Computed values

formula & space group & system & functional & remark & result & experimental value \\
\hline
C$_8$H$_{20}$AsLiO$_4$ & C2/c & at 9 GPa & LDA+SOC & - & net magnetization 0.05 μB/atom & - \\
CdN$_3$ & P2$_1$/c & at 12 GPa & HSE06+D3 & - & a 3.090 Å; unit cell dimension b 11.52 Å; cell length c 5.903 Å; volumetric mass density 5.191 g/cm³; ⟨d$_{NN}$⟩ 1.434 Å; shortest Cd–X distance (X in the first shell) 2.262 Å & - \\
KTlO & C2/m & - & WC & - & harmonic average of the effective mass of holes over crystal directions 1.530 m_e & - \\
HfTiFe3Sb2 & Cm & Cm order & PBEsol & doubtful & electron band mass 2.78 m_e & - \\
Sb$_3$Se$_4$ & R$\bar{3}$m & - & LDA (VWN) & - & DOS within ~0.2 eV of E$_F$ 0.422 states/eV per atom & - \\
Eu$_4$MgIn$_3$ & R$\bar{3}$m & - & r2SCAN & - & cell volume per atom 30.9 Å3/atom & - \\
In2Al4As5Bi & P3m1 & - & r2SCAN & - & elastic modulus C$_{33}$ 135.2 GPa; elastic modulus C$_{44}$ 27.91 GPa; Hill-averaged Poisson ratio 0.268; longitudinal sound velocity v$_l$ (polycrystalline) 4.714 km/s; polycrystalline transverse sound velocity 2.655 km/s; θ$_D$ from elastic constants 296.5 K & - \\
Zr4PtCu & I422 & - & LDA & - & DOS within ~0.2 eV of E$_F$ 1.127 states/eV per atom & - \\
Nb2Mn3Au & P63/mmc & - & MACE-MPA-0 (machine-learned potential) & - & isotropic shear modulus μ (Hill approximation) 51.17 GPa; modulus of elasticity (Hill average) 139.9 GPa; elastic modulus C$_{11}$ 278.1 GPa; elastic modulus C$_{12}$ 183.1 GPa; elastic modulus C$_{13}$ 112.6 GPa; elastic modulus C$_{33}$ 235.7 GPa & - \\
AgF$_2$ & Cmce & +1.5% biaxial strain in the (010) plane & TM & - & DOS within ~0.2 eV of E$_F$ 0.539 states/eV per atom & - \\
Sb$_4$S$_3$ & R$\bar{3}$m & - & r²SCAN+rVV10 & doubtful: two programs disagree under rev-vdW-DF2 & cell length c 39.66 Å & - \\
Co$_3$NiAl$_6$ & Amm2 & - & HISS & - & DOS within ~0.2 eV of E$_F$ 0.104 states/eV per atom; spin polarisation in the vicinity of the Fermi level 54.70 %; highest spin moment of any atom 1.491 μ_B & - \\
C$_{10}$H$_{16}$N$_4$O$_4$ & P2$_1$/c & at 1 GPa & rVV10 & doubtful & electron band mass 7.53 m_e & - \\
Cs$_2$MnF$_6$ & P$\bar{3}$m1 & - & r2SCAN & - & volumetric mass density 4.497 g/cm³; ⟨d$_{NN}$⟩ 2.106 Å; a 6.113 Å; cell length c 4.960 Å; ⟨d$_{NN}$⟩ (Mn site, 6-fold coordination) 1.821 Å & Cs2MnF6 (K2PtCl6 type, Fm-3m): density 4.068 g/cm³ (X-ray density) \\
La$_6$C$_2$InSb & Fm$\bar{3}$m & - & PBEsol & - & enthalpy of formation -0.47 eV/atom & - \\
Ga$_2$AlB$_2$N$_5$ & R3m & - & r2SCAN & - & harmonic average of the effective mass of holes over crystal directions 0.697 m_e; median optical excitation energy 9.649 eV & - \\
Sc$_2$S$_3$ & Fddd & +1.6% uniaxial strain along [001] & HSE06 & - & cell volume per atom 21.5 Å3/atom & - \\
TbYIn$_2$Al$_4$ & P4/mmm & - & r²SCAN+SOC & - & net magnetization 0.74 μB/atom & - \\
Be$_2$NiPdO$_6$ & R3 & - & HSE06 & - & calculated lowest direct band-gap energy E$_{dir}$ 2.884 eV & - \\
Cr$_4$Zn$_2$CAs & P$\bar{3}$m1 & - & LDA & doubtful: it includes the strain energy of another functional's geometry & enthalpy of formation 0.13 eV/atom & - \\
CdZn5S4Te2 & R3 & - & PBEsol & - & enthalpy of formation -0.62 eV/atom & - \\
γ-TeO$_2$ & - & -2% uniaxial strain along [001] & PBEsol & - & calculated band gap 2.82 eV & unstrained TeO2 (α, P41212): optical gap 3.75 eV \\
CaMnO2 & P4/mmm & spins up-down-up-down & optPBE-vdW & - & calculated band gap 0.00 eV & - \\
HgGaBr$_4$ & P$\bar{1}$ & +4.5% biaxial strain in the (001) plane & PBE0 & - & calculated band gap 4.16 eV & - \\
Lu2Pb2O7 & Fd-3m & - & rSCAN & doubtful: it includes the strain energy of another functional's geometry & enthalpy of formation -2.32 eV/atom & - \\
Hf4Ir2Co & R-3m & - & PET-OMat-S (machine-learned potential) & - & min. optical phonon freq. at Γ (imag. as negative) 74.03 1/cm & - \\
BaSiCl$_6$ & Fm$\bar{3}$m & - & PET-MAD-S 1.6 (machine-learned potential) & without LO-TO splitting & highest optical phonon frequency at Γ 385 1/cm & - \\
ordered Si$_{0.25}$Ge$_{0.75}$ & Imm2 & - & rev-vdW-DF2 & - & cell volume per atom 22.5 Å3/atom & - \\
Co$_3$AgCu$_4$ & Cm & +1.12% shear strain between [100] and [010] & HSE06 & doubtful: the cells may be in different spin or electronic states, so their differences needn't come from the stated change & DOS within ~0.2 eV of E$_F$ 0.233 states/eV per atom; spin polarisation in the vicinity of the Fermi level -7.54 %; highest spin moment of any atom 2.279 μ_B & - \\
Fe$_2$AlB$_2$ MAB phase & - & spins parallel & PBEsol & - & DOS within ~0.4 eV of E$_F$ 0.493 states/eV per atom; spin polarisation in the vicinity of the Fermi level -6.97 %; highest spin moment of any atom 1.206 μ_B & Fe2AlB2 (Cmmm): ordered moment 1.3 μB (for Fe, 8 K, neutron powder diffraction) \\
Hg$_5$ZnSe$_5$Te & P3 & - & PET-OMat-S (machine-learned potential) & - & elastic modulus C$_{44}$ 12.67 GPa; Hill-averaged Poisson ratio 0.345; longitudinal sound velocity v$_l$ (polycrystalline) 2.894 km/s; polycrystalline transverse sound velocity 1.408 km/s; θ$_D$ from elastic constants 150.8 K & - \\
ordered In$_{0.6}$Al$_{0.4}$Sb$_{0.6}$As$_{0.4}$ & Cm & at 1 GPa & HSE06 & - & a 14.47 Å; unit cell dimension b 4.359 Å; cell length c 10.63 Å; volumetric mass density 5.195 g/cm³; ⟨d$_{NN}$⟩ 2.572 Å; shortest As–X distance (X in the first shell) 2.450 Å & - \\